Calculated properties

Formula	Symmetry	System	Theory	Remark	Result	experiment
Al1 Ir4 Mn2 Tl1	#123	-	PET-OMat-S (machine-learned potential)	not the ground state	enthalpy of formation -0.2 eV/atom	-
Mn1 O4 Ti1 V1	#8	-0.8% biaxial strain in the (010) plane	GGA-PBEsol	-	spin polarization near the Fermi level -59.65 %; largest local magnetic moment (spin contribution) 4.130 Bohr magnetons; strain energy 1.485 meV per atom; mean in-plane stress (negative in compression) -2.551 GPa	-
As2 Pb1 Sn1	#160	-	HSE	-	calculated bandgap 0.0 eV	-
S1 Zr1	#194	-	HSE	-	average DOS within approximately ±0.2 eV of the Fermi level 0.258 states/eV per atom; mean carrier speed at the Fermi energy 5.688 10⁵ m/s; ΔE relative to P4/nmm -118.5 meV per atom	-
As3 Be4 Cs1	#123	+3% uniaxial strain along [001]	mBEEF	-	harmonic average of the effective mass of holes over crystal directions 0.292 m_e; strain energy 3.570 meV per atom; applied uniaxial stress (σ > 0 for tension) 2.058 GPa	-
Re2 U1	#63	-	r²SCAN	-	maximum first-shell bond length around uranium 2.698 Å	-
B1 F2	#14	-	HSE	-	strong optical absorption onset E_onset at 10 μm⁻¹ 7.010 eV; optical reflectance for 589 nm light 2.637 %; refractive index at 589 nm 1.388; extinction coefficient k at 589 nm 0.000; refractive index at 193 nm 1.530; extinction coefficient k at 193 nm 0.000	-
Cd3 Se5 Te1 Zn3	#156	-	WC	-	harmonic average of the effective mass of holes over crystal directions 0.238 m_e	-
Pt	#166	-	CHGNet 0.3.0 (machine-learned potential)	-	mean atomic volume 16 Å³ per atom	Pt (Fm-3m): volume 15.08 Å³/atom (diffraction)
Ga2TeS	P-3m1	+0.8% uniaxial strain along [1-100]	MACE-MPA-0+D3(BJ) (machine-learned potential)	-	mean atomic volume 26 Å³ per atom	-
Li3SbS4	I4/mmm	-	GGA-PBEsol	-	average DOS within approximately ±0.2 eV of the Fermi level 0.552 states/eV per atom	-
PbFCl-type ErOCl	-	-	r²SCAN	doubtful: the cell isn't fully relaxed	magnetization M 1.0 μ_B/atom	-
Cl6 Cr1 Na3	#163	-	r²SCAN	-	largest local magnetic moment (spin contribution) 2.721 Bohr magnetons	-
RuCuAl	Imma	+0.5% uniaxial strain along [001]	r²SCAN	-	maximum first-shell bond length around ruthenium 2.996 Å; average lateral strain -0.139 %	-
Ge1 Sb2 Te4	-	sheet, -1% uniaxial strain along a shortest lattice vector	GGA-PBEsol	-	harmonic average of the effective mass of holes over crystal directions 0.227 m_e; strain energy 0.720 meV per atom; 2D uniaxial stress σ (positive in tension) -0.925 N/m	-
Ir1 O6 Rh1 Sr1	#162	-	LDA	doubtful: it includes the strain energy of another functional's geometry	enthalpy of formation -1.7 eV/atom	-